1. Ga2InP3 in I-4m2: r2SCAN V/N 22.0 Å³/atom
2. KSnSb in P63mc: MS2 V/N 36.2 Å³/atom [measured: volume = 35.89 Å³/atom (diffraction)]
3. InGa3Te4 in P3m1: PBE+D3(BJ) formation enthalpy -0.28 eV/atom
4. CaCu5-type lanthanum pentanickel, at 8 GPa: r2SCAN (remark: doubtful) magnetic moment 0.26 μB per atom
5. ordered SrHf0.5Zr0.5O3 in Pmm2: PBEsol formation enthalpy -3.42 eV/atom
6. h-boron nitride in P63/mmc, +2% biaxial strain in the (0001) plane, other dimensions held: BLYP calculated Eg 3.39 eV [measured: unstrained BN (h-BN, P63/mmc): band gap = 5.9 eV (approximate)]
7. ordered ZnS0.5Se0.5 in P3m1, +1.2% biaxial strain in the (0001) plane: mBJ (remark: doubtful: the pseudopotential, basis or grid may have caused an error) calculated direct gap Eg,dir 3.039 eV
8. S2Se2SnTi, 2D form: PBE WF 5.82 eV